Calculated properties

formula	symmetry	measured	theory	remark	result
RbCaF3	Pm-3m	Poisson's ratio 0.27 (perovskite, 298 K, Hill average of measured single-crystal constants, ultrasonic pulse), longitudinal speed of sound 5.028 km/s (perovskite, 298 K, Hill average of measured single-crystal constants, ultrasonic pulse), transverse speed of sound 2.821 km/s (cubic perovskite, 298 K, isotropic Hill average of measured single-crystal elastic constants, ultrasonic pulse), Debye temperature 358.7 K (perovskite, 298 K, from elastic constants, Hill average of measured single-crystal constants, ultrasonic pulse)	r²SCAN	-	isotropic Poisson ratio (VRH) 0.273; polycrystalline P-wave velocity 5.283 km/s; transverse acoustic velocity vT in polycrystalline form 2.952 km/s; ΘD (elastic) 375.2 K
TaMgO3	Pm-3m, #221	-	vdW-DF	-	isotropic Poisson ratio (VRH) 0.399
perovskite ZnKF3	-	Poisson's ratio 0.289 (perovskite, 295 K, Hill average of measured single-crystal constants, ultrasonic pulse), longitudinal speed of sound 5.733 km/s (cubic perovskite, 295 K, isotropic Hill average of measured single-crystal elastic constants, ultrasonic pulse), transverse speed of sound 3.121 km/s (cubic perovskite, 295 K, isotropic Hill average of measured single-crystal elastic constants, ultrasonic pulse), Debye temperature 437 K (from elastic constants, quoted as experimental)	GGA-PBEsol	-	isotropic Poisson ratio (VRH) 0.302; polycrystalline P-wave velocity 5.753 km/s; transverse acoustic velocity vT in polycrystalline form 3.063 km/s; ΘD (elastic) 429.9 K
Fe	Fm-3m, #225	Fe (Im-3m): longitudinal speed of sound 5.9 km/s (isotropic material), transverse speed of sound 3.26 km/s; Fe (α): Poisson's ratio 0.29 (298 K, isotropic solid); Fe (α, Im-3m): Debye temperature 470 K	GGA-PBEsol	doubtful	isotropic Poisson ratio (VRH) 0.246; polycrystalline P-wave velocity 7.832 km/s; transverse acoustic velocity vT in polycrystalline form 4.544 km/s; ΘD (elastic) 699.5 K